{"compound": "MgInBr2Cl", "space_group": "P4/mmm", "system": "+2% uniaxial strain along [110]", "method": "LDA", "energy relative to the unstrained cell [meV/atom]": 1.212, "uniaxial stress, positive in tension [GPa]": 0.804}
{"compound": "BaSeI", "space_group": "C2/m", "method": "PET-OMat-S (machine-learned potential)", "highest zone-centre vibration of the computed cell [cm⁻¹]": 258.9}
{"compound": "Ag2TlBiI4Br2", "space_group": "P1", "system": "on the lattice of Na2TlBiI4Br2", "method": "PBEsol", "remark": "without LO-TO splitting", "highest zone-center phonon frequency [cm-1]": 147}
{"compound": "tin disulfide", "space_group": "Pbca", "method": "r2SCAN", "lowest optical phonon at the zone centre (negative if imaginary) [cm⁻¹]": 47.01}
{"compound": "HfSnS4", "space_group": "P3m1", "method": "PBEsol on HSE06 bands+SOC", "remark": "doubtful", "hole mobility at 300 K (along c) [cm²/(V s)]": 12.21, "hole mobility at 300 K (normal to the strained plane) [cm²/(V s)]": 12.21}
{"compound": "LiTlCl2", "space_group": "Cmcm", "system": "+1.5% biaxial strain in the (010) plane", "method": "r2SCAN", "lattice constant a [Å]": 4.098, "lattice constant b [Å]": 14.12, "lattice constant c [Å]": 7.207, "density [g/cm³]": 4.496, "mean distance to the nearest neighbour [Å]": 2.589, "shortest distance from Tl to its first shell of neighbours [Å]": 3.256}
{"compound": "RbSbTe2", "space_group": "R3m", "system": "on the lattice of KSbTe2", "method": "HSE03", "calculated band gap [eV]": 0.92}
{"compound": "MgCdHg4Te6", "space_group": "P3m1", "system": "+0.5% biaxial strain in the (0001) plane", "method": "MN15", "calculated band gap [eV]": 1.20}
{"compound": "Na5Li3O4", "space_group": "P-43m", "method": "LDA", "remark": "doubtful", "hole mass (harmonic mean over directions) [m_e]": 1.553}
{"compound": "WAl5", "space_group": "R-3c", "method": "r2SCAN", "phonon-limited resistivity at 300 K [μΩ cm]": 19.0}
{"compound": "calcium indate", "space_group": "Cmcm", "system": "+0.5% biaxial strain in the (100) plane", "experiment": "unstrained CaIn2O4 (orthorhombic, Pnma): band gap = 3.88 eV (powder, diffuse reflectance)", "method": "HSE06", "calculated band gap [eV]": 3.17}
{"compound": "FeCu2Ga4", "space_group": "I4/mmm", "system": "-1% biaxial strain in the (100) plane", "method": "r2SCAN", "lattice constant c [Å]": 11.84, "density [g/cm³]": 8.018, "mean distance to the nearest neighbour [Å]": 2.430, "shortest distance from Ga to its first shell of neighbours [Å]": 2.397, "longest distance from Ga to its first shell of neighbours [Å]": 2.843, "strain normal to the (100) plane [%]": 0.663}
{"compound": "Mg6S2Te3Se", "space_group": "Cm", "method": "EV93", "mean electron effective mass [m_e]": 0.28}
{"compound": "NbSi3C4", "space_group": "R3m", "method": "HSE06", "volume [Å³/atom]": 11.2}
{"compound": "InAl3N2As2", "space_group": "P3m1", "method": "rMS-RPBEl", "formation energy [eV/atom]": -0.30}
{"compound": "In2SbTe", "space_group": "P4/mmm", "method": "PBEsol", "remark": "without LO-TO splitting", "highest zone-center phonon frequency [cm-1]": 139}
{"compound": "Mg2Mn2SeTe3", "space_group": "P-4m2", "method": "PBEsol", "remark": "not the ground state", "formation energy [eV/atom]": -0.41}
{"compound": "BaPbO3", "space_group": "Imma", "method": "HSE06", "calculated band gap [eV]": 0.54}
{"compound": "Ti2In", "space_group": "P63/mmc", "method": "vdW-DF3-opt2", "volume [Å³/atom]": 18.1}
{"compound": "Y4Au3Li", "space_group": "P4/mmm", "system": "+2.4% biaxial strain in the (001) plane, other dimensions held", "method": "r2SCAN", "density of states within about 0.2 eV of the Fermi level [states/eV per atom]": 0.591, "energy relative to the unstrained cell [meV/atom]": 12.95, "mean in-plane stress, positive in tension [GPa]": 3.478}
{"compound": "ScTi3N4", "space_group": "Cmmm", "method": "rVV10", "density of states within about 0.2 eV of the Fermi level [states/eV per atom]": 0.413}
{"compound": "InSb2Te", "space_group": "P-1", "method": "HSE06", "calculated band gap [eV]": 0.00}
{"compound": "NaH2I", "space_group": "P21/m", "method": "PBEsol+D3(BJ)", "volume [Å³/atom]": 21.2}
{"compound": "VFeSb", "space_group": "F-43m", "experiment": "thermal conductivity = 13 W/(m K) (300 K)", "method": "PBEsol", "mean lattice thermal conductivity at 300 K [W/(m K)]": 25.32, "mean lattice thermal conductivity at 300 K with a single isotope of each element [W/(m K)]": 25.57}